crystal	symmetry	system	functional	remark	result	lab value
Cs2PtF6	P-3m1	+2.25% shear strain between [1-100] and [11-20]	GW (G0W0@PBE)	-	calculated smallest direct gap 6.447 eV	-
K2In2S3Te	C2	-	HSE06	-	calculated smallest direct gap 2.796 eV; directionally averaged hole effective mass (harmonic mean) 0.838 m₀	-
hexagonal Na3Ba3As2Bi	P-62m	under 4.5 GPa pressure	PBEsol	-	calculated smallest direct gap 0.540 eV	-
monoclinic Pb5SO8	P21/c	(001) in-plane biaxial strain of +1%	HSE06	-	calculated smallest direct gap 3.376 eV	-
KCN5O2	P21/c	-	HSE06	-	calculated smallest direct gap 4.293 eV	-
rhombohedral Mg2Hg3Zn2Te7	R3m	(10-10) in-plane biaxial strain of -2.25%	revPBE0	-	calculated smallest direct gap 1.652 eV	-
triclinic C6H8N10O10	P-1	under 3 GPa pressure	HSE06+D3	-	calculated smallest direct gap 3.367 eV	-
monoclinic C5H4O3	P21/c	under 8 GPa pressure	DD-PBE0	-	calculated smallest direct gap 5.478 eV	-
post-perovskite magnesium metagermanate	Cmcm	(100) in-plane biaxial strain of +1%	HSE06	-	calculated smallest direct gap 4.589 eV; median of the optical transition energies 12.65 eV	unstrained MgGeO3 (Pbca): optical gap 5.68 eV (polycrystal, 295 K, diffuse reflectance)
M'-type yttrium orthotantalate	-	applied [010]–[001] shear of +2.4%	DD-r2SCANH	-	calculated smallest direct gap 7.026 eV	unstrained YTaO4 (C2/c): optical gap 5.0 eV (single crystal, absorption edge from Tauc plots of polarized transmittance)
SnSi3Te8	C2	-	PBE0	-	calculated smallest direct gap 2.511 eV	-
triclinic CdGa2S2Se2	P1	-	LC-ωPBE	-	calculated smallest direct gap 7.734 eV; G_Hill 25.15 GPa; polycrystalline Young's modulus (Hill) 63.71 GPa; ν (Hill average) 0.267; isotropic aggregate V_P 4.082 km s⁻¹; aggregate shear-wave velocity V_S 2.303 km s⁻¹	-
monoclinic C6BrI2N3O6	C2	-	r2SCAN+D3(BJ)	-	calculated smallest direct gap 2.083 eV	-
trigonal ZrTi4Se10	P-3m1	under 2 GPa pressure	HISS	doubtful	calculated smallest direct gap 0.910 eV	-
wurtzite indium monophosphide	P63mc	(10-10) in-plane biaxial strain of -2.4%	r²SCAN	-	calculated smallest direct gap 1.216 eV	InP (P63mc): band gap 1.42 eV (nanostructure, 300 K, photoluminescence)
monoclinic InGa3Al4As8	C2	under 1.5 GPa pressure	r2SCANh	-	calculated smallest direct gap 1.805 eV	-
cubic Mg4SiGeO8	F-43m	(001) in-plane biaxial strain of -0.75%	HSE12s	-	calculated smallest direct gap 6.508 eV	-
tetragonal In4GaN5	I4/m	-0.8% axial strain in the [100] direction	MS-B86bl	-	calculated smallest direct gap 1.120 eV	Ga0.2In0.8N (alloy, P63mc): band gap 0.98 eV (film, 10 K, photoluminescence)
monoclinic Pb7STe6	C2/m	(001) in-plane biaxial strain of +1%	AM05	-	calculated smallest direct gap 0.694 eV	-
cubic CSe2 (carbon diselenide)	Pa-3	-	rVV10	-	calculated smallest direct gap 2.240 eV	-
tetragonal Pb3CdSe4	I4/mmm	-	HSE06	-	calculated smallest direct gap 0.733 eV; median of the optical transition energies 3.072 eV	-
C7H5NS5	P-1	-1.5% uniaxial strain along [100], other dimensions held	HSE06+D3(BJ)	-	calculated smallest direct gap 1.885 eV	-
NaScAs2O7	C2	+2% biaxial strain in the (001) plane	HSE06	-	calculated smallest direct gap 5.706 eV; ΔE vs. the undeformed cell 4.031 meV/atom; avg. in-plane stress (+ = tension) 2.640 GPa	-
GaAlSTeSe	P1	-1% biaxial strain in the (100) plane	PBEsol	-	calculated smallest direct gap 1.759 eV	-